formula  space group  functional  remark  result  lab value
Zn₆(BF₄)₂As₃F  P31m, no. 157  DFT-HSE06  -  calculated least direct gap 1.72 eV; calculated band gap with spin-orbit coupling 1.62 eV  -
Rb₂Li₂Mg₃H₃F₇  I4mm, no. 107  DFT-HSE06  -  calculated least direct gap 7.48 eV; calculated band gap with spin-orbit coupling 7.46 eV  -
Sr₃SnI₂  Fddd, no. 70  DFT-HSE06  -  calculated least direct gap 0.83 eV  -
GdScWO₆  Pna2₁, no. 33  DFT-HSE06  -  calculated least direct gap 4.90 eV  -
alpha-As₂Se₃  -  DFT-HSE06  -  calculated least direct gap 2.25 eV  As2Se3 (phase not stated): smallest direct gap 2.0 eV (single crystal, 300 K, optical absorption)
PdGeS  P2₁3, no. 198  DFT-HSE06  -  calculated least direct gap 1.09 eV  -
BeAs₂O₆  P4₂/mnm, no. 136  DFT-HSE06  -  calculated least direct gap 3.52 eV; calculated band gap with spin-orbit coupling 3.52 eV  -
As₂Te₂Se  P2₁/c, no. 14  DFT-HSE06  -  calculated least direct gap 1.15 eV  -
BeP₂  I4̄2d, no. 122  DFT-HSE06  -  calculated least direct gap 1.82 eV; density 2.29 g/cm³  BeP2 (phase not stated): density 2.49 g/cm³
ZnGa2Te4  I-42m  DFT-HSE06  -  calculated least direct gap 1.33 eV; density 5.52 g/cm³; energy above competing phases 9 meV/atom  ZnGa2Te4 (defect chalcopyrite or defect stannite): density 5.57 g/cm³ (298 K); ZnGa2Te4 (defect chalcopyrite, I-4): band gap 1.35 eV (298 K, structure assignment uncertain)
Zn₃Zr₂TiN₆  P31m, no. 157  DFT-r2SCAN  -  calculated least direct gap 2.37 eV  -
ordered BeTe₀.₈Se₀.₂  I4̄, no. 82  DFT-HSE06  -  calculated least direct gap 3.27 eV  -
K₂HgSnTe₄  I4̄2m, no. 121  DFT-HSE06  -  calculated least direct gap 1.36 eV  -
Ca₂AuP  Fm3̄m, no. 225  DFT-HSE06  -  calculated least direct gap 0.62 eV  -
La₃Al₅O₁₂ garnet  -  DFT-HSE06  -  calculated least direct gap 5.20 eV  -
LiMnF₃  R3c, no. 161  r²SCAN+U  -  calculated least direct gap 4.55 eV  -
TbMoN₃  I4₁, no. 80  DFT-HSE06  4f levels left out  calculated least direct gap 1.71 eV  -
CuAu₃O₆  P1, no. 1  DFT-HSE06  -  calculated least direct gap 2.11 eV  -
Ba₂SbF₇  P2₁/c, no. 14  DFT-HSE06  -  calculated least direct gap 5.81 eV  -
ordered Sr₀.₇₅Ca₀.₂₅O  Pm3̄m, no. 221  DFT-r2SCAN  -  calculated least direct gap 3.82 eV  -
Zn3SnGeTe5  R3m  DFT-HSE06  -  calculated least direct gap 1.13 eV; calculated band gap with spin-orbit coupling 0.95 eV  -
CdZn₂As₂  I4₁/acd, no. 142  DFT-HSE06  -  calculated least direct gap 0.70 eV  -
zircon (ZrSiO₄)  -  DFT-HSE06  -  calculated least direct gap 6.77 eV; calculated band gap with spin-orbit coupling 6.49 eV; density 4.66 g/cm³; energy above competing phases -20 meV/atom  band gap 7.1 eV (estimate from synchrotron-excited luminescence spectra), density 4.7 g/cm³ (zircon, mineral)
SiC  P6222  r²SCANh  -  calculated least direct gap 4.03 eV; density 3.49 g/cm³; energy above competing phases 650 meV/atom  SiC (3C, F-43m): smallest direct gap 6.0 eV (298 K); SiC (mixed 4H and 6H, P63mc): density 3.21 g/cm³ (ceramic, sintered with 1.5 wt% C added, about 0.6 wt% O in powder)
Na₃Li₂SrNbNiAs₄  P1, no. 1  DFT-HSE06  -  calculated least direct gap 1.14 eV  -
MgZnSbI  P3̄m1, no. 164  DFT-HSE06  -  calculated least direct gap 1.29 eV  -
SbAsTe₃  Pnma, no. 62  DFT-HSE06  -  calculated least direct gap 0.91 eV  -
InSb-I  -  DFT-HSE06  -  calculated least direct gap 0.29 eV; density 5.60 g/cm³; energy above competing phases -224 meV/atom  band gap 0.16 eV, density 5770 kg/m³ (cubic -43m)
Mn₃Au₄O₈  P4₁2₁2, no. 92  r²SCAN+U  -  calculated least direct gap 0.36 eV; calculated band gap with spin-orbit coupling 0.10 eV  -
CsRb₃Hf₄Ge₃O₁₆  P1, no. 1  r²SCANh  -  calculated least direct gap 4.66 eV; density 4.65 g/cm³; energy above competing phases 26 meV/atom  -
K₂RuO₂  I4/mmm, no. 139  HSE06+D3  -  calculated least direct gap 0.75 eV; density 3.37 g/cm³; energy above competing phases 266 meV/atom  -
CaICl  C2/m  DFT-HSE06  -  calculated least direct gap 5.25 eV; calculated band gap with spin-orbit coupling 4.97 eV  -